Simulation summary

MS2 predicts that ZnSe has a volume of 22.6 Å^3/atom. Experimentally, ZnSe (F-43m) has a volume of 22.55 Å³/atom (diffraction).
PBE+U gives tetragonal SnSiO4 (I-4) a volume of 17.1 Å^3/atom.
PBEsol gives monoclinic Ca5Zn2O7 (C2/m) a volume of 12.5 Å^3/atom.
PET-OMat-S (machine-learned potential) gives orthorhombic AgCuS (Cmcm) (at a pressure of 15 GPa) a volume of 14.4 Å^3/atom. Experimentally, AgCuS (Cmcm) at ambient pressure has a volume of 18.00 Å³/atom (diffraction).